Computed values

compound	symmetry	case	experimental value	theory	remark	result
ScCo₄Zn₈	I4/mmm	-	-	DFT (r2SCAN)	-	largest atomic moment 1.54 μB; magnetisation 0.38 T; size of the spin polarisation at Fermi level 6 %; lead of parallel spins over the best other order 16 meV per magnetic atom
Li₄LaPd₂(1 0 0) surface	P4₂/mnm	-	-	DFT (r2SCAN)	-	work function 2.70 eV
CaPd₂In(101̄6) surface	P6₃/mmc	-	-	DFT (r2SCAN)	-	work function 3.38 eV
SrAl₂Sb₂O₇	R32	-	-	DFT (r2SCAN)	-	volume 16.1 Å³/atom
AgMg2GaS4	Pmn21	-	-	hybrid DFT (HSE06)	-	formation energy -1.11 eV/atom
ScIn₂	Cmmm	-	-	DFT (r2SCAN)	-	density 6.73 g/cm³; energy above competing phases -18 meV/atom; cohesive energy 3.41 eV/atom; states at Fermi level 0.45 per eV per atom
Mg₄InAl₃Cr₄S₁₆(1 1 0) surface	P2/m	-	-	DFT (r2SCAN)	-	surface energy 0.68 J/m2
TaVO₅	Pnma	-	-	DFT (r2SCAN)	-	formation energy -2.84 eV/atom
ScBC	P63/mmc	-	-	DFT (r2SCAN)	-	bulk modulus 231 GPa
CdSn₂O₅	Cmcm	-	-	the study of doping limits (r²SCAN, against HSE06's band edges)	-	n-type doping limit below the conduction-band bottom -1.41 eV; p-type doping limit above the valence-band top 1.26 eV
ZnGaAsS	Pca21	(010) surface, against: water	-	r²SCAN+rVV10	-	semilocal ionisation energy 5.40 eV; semilocal electron affinity 3.40 eV
MgNiSnO4	P4122	-	-	DFT (r2SCAN)	-	net magnetic moment 0.00 μB/atom
alpha-MgSO₄	-	-	volume = 10.96 Å³/atom (4 K, diffraction)	r²SCAN+rVV10	-	volume 10.8 Å³/atom
K7Ca8Bi8MgCl48	P1	-	-	DFT (PBEsol)	the magnetic order is undecided	largest atomic moment 0.27 μB; magnetisation 0.01 T
Sr₁₆BiSc₇W₈O₄₈	P1̄	-	-	r²SCAN+U	the magnetic order is undecided	net magnetic moment 0.10 μB/atom
Ti₃GaN(1 3 0) surface	Cmcm	-	-	RPBE	-	adsorption energy of OH by RPBE -1.83 eV; adsorption energy of Cl by RPBE -2.38 eV; adsorption energy of Cl less that of OH by RPBE -0.554 eV